First-principles data

## titanium monosulfide [P-6m2, no. 187], (11-22) face
r²SCAN+rVV10 results
γ_surf: 1.9 J/m^2

## Sr9Ni7O21 (strontium nickel oxide) [R-3c, no. 167]
r²SCAN+U results
remark: the magnetic order is undecided
site magnetic moment (max.): 1.68 μ_B
magnetization: 0.00 T
energy change from FM to the most stable non-FM ordering: 0.0 meV per magnetic atom

## Ti-Nb-Re compound TiNbRe2 [Fm-3m, no. 225], (111) face
r²SCAN results
γ_surf: 3.5 J/m^2

## In3AlP4 [I-42m]
r²SCAN results
mass density: 4.23 g/cm³
energy relative to the most stable decomposition products: 3 meV per atom
cohesive energy Ec: 3.51 eV atom⁻¹

## scheelite-type silver perrhenate, (213) face
the study of adsorption in HSE06+D4 (starting from r²SCAN's structures) results
HSE06-D4 adsorption energy of CO: -0.61 eV

## Ge3N4 [P31c], Sn on Ge's site
the study of a defect (r²SCAN, against HSE06's band edges, with one trapped carrier's self-interaction removed) results
ΔHf of the defect at EF = E_VBM + Eg/2 in its most favorable growth limit: 1.29 eV

## monoclinic ZrO2 [P21/c]
r²SCAN+U results
bulk modulus: 189 GPa
observed: bulk modulus = 159 GPa (powder, 298 K, synchrotron X-ray diffraction under hydrostatic pressure)

## Zn4TeSe3 [Pmm2]
HSE06 results
theoretical direct gap Eg^dir: 2.03 eV

## Li4Sr3Ge2N6 [C2/m, no. 12]
derived from a search for surface states (r²SCAN) results
surface-to-bulk band gap ratio (semilocal DFT): 67 %

## Cu2GeTeS2 [Imm2, no. 44], titanium-for-copper substitution
r²SCAN, against HSE06's band edges results
donor level below the CBM: 0.28 eV
ionization energy of the deepest defect level, measured from the nearer band edge: 0.28 eV
defect-related photoluminescence (PL) peak energy: 0.29 eV
classical capture barrier: 0.05 eV

## CoNi7Si8 [P-1], interstitial S
r²SCAN results
remark: with one Si atom pushed out of its site, with the framework broken
single-atom sulfur binding energy in the host: -3.07 eV

## YTa3N6 (yttrium tantalum nitride) [P21/m, no. 11], chromium-for-tantalum substitution
the study of a defect in HSE06 (with r²SCAN's lattice and size correction) results
defect acceptor ionization energy EA − EV calculated with HSE06: 0.25 eV
distance of the deepest charge transition level from the closer band edge, calculated with HSE06: 0.25 eV

## HoTeI [Pmmn, no. 59]
r²SCAN+D4 results
formation energy from the elements: -1.6 eV atom⁻¹

## BaPbTi2O6 (barium lead titanium oxide) [Pmm2, no. 25]
HSE06 results
theoretical VBM–CBM gap: 3.6 eV

## orthorhombic lanthanum lutetium oxide, neutral oxygen vacancy, O-rich
HSE06 results
formation energy: 6.5 eV

## BiZr4Te3 (bismuth zirconium telluride) [P-6m2, no. 187]
r²SCAN+rVV10 results
formation energy from the elements: -0.9 eV atom⁻¹

## β-zirconium monosilicide
GGA-PBEsol results
bulk modulus: 153 GPa

## Ta-Cu compound Ta2Cu [I4/mmm, no. 139]
r²SCAN results
mass density: 14.70 g/cm³
energy relative to the most stable decomposition products: 177 meV per atom
cohesive energy Ec: 6.43 eV atom⁻¹
DOS at EF: 0.69 per eV per atom

## ScRuP (scandium ruthenium phosphide) [Pnma, no. 62]
r²SCAN results
mass density: 6.51 g/cm³
energy relative to the most stable decomposition products: 57 meV per atom
cohesive energy Ec: 5.80 eV atom⁻¹
DOS at EF: 0.33 per eV per atom

## La4Ge7 [C2221], (110) surface
RPBE results
RPBE adsorption energy of N: -0.57 eV

## B15AsSe16 [Cm, no. 8]
r²SCAN results
ε∞ (r2SCAN): 7.52

## PbTe3 (lead telluride) [P4/mmm, no. 123], interstitial nitrogen atom
r²SCAN+rVV10 results
single-atom nitrogen binding energy in the host: -2.17 eV
lattice volume expansion due to a single nitrogen interstitial: 76.5 Å³
net spin moment change of the simulation cell after inserting one nitrogen atom: 0.00 μ_B

## realgar (tetraarsenic tetrasulfide), phosphorus-for-sulfur substitution
the study of a defect (r²SCAN+rVV10, against HSE06's band edges) results
ΔHf of the defect at EF = E_VBM + Eg/2 in its most favorable growth limit: 0.89 eV

## Cs2GeTe3O12 [R-3m]
r²SCAN results
ε∞ (r2SCAN): 3.77

## Sc10C3Sb4 [I4/mmm, no. 139], (001) face
r²SCAN results
γ_surf: 0.6 J/m^2

## Sc-Pt compound ScPt3 [Amm2, no. 38], no spin
r²SCAN results
average volume per atom: 16 Å3/atom
observed: ScPt3 (Pm-3m): volume = 15.45 Å³/atom (diffraction)

## β-yttrium pyrosilicate [C2/m, no. 12], ion: Cu, by: interstitial, directions: 1
r²SCAN (on a learned potential's structures, which DFT didn't relax again where its forces were small, with any size correction from that potential's own relaxations) results
interstitial Cu migration barrier along the lowest-energy path: 0.389 eV

## Mg2Ni4C (magnesium nickel carbide) [I41/amd, no. 141]
r²SCAN results
shear modulus μ: 70 GPa
elastic modulus (E): 181 GPa

## Hf4N3 (hafnium nitride) [R3m, no. 160], (10-11) face
RPBE results
remark: on the first side of (10−11), with the saddle 2.65 eV below the gas
DFT-RPBE N2 dissociation barrier starting from the gas-phase molecule: 0.00 eV

## aluminum tantalate [C2/m, no. 12], interstitial lithium atom
the study of a defect (r²SCAN, against HSE06's band edges, with one trapped carrier's self-interaction removed) results
ΔHf of the defect at EF = E_VBM + Eg/2 in its most favorable growth limit: -0.67 eV
interstitial formation energy at mid-gap (elemental reference): -2.37 eV

## Ba2CaTeO6 [Fm-3m]
r²SCAN results
total magnetic moment per atom: 0.0 μB/atom

## CaAl12O19 [P63/mmc]
HSE06 results
theoretical direct gap Eg^dir: 6.39 eV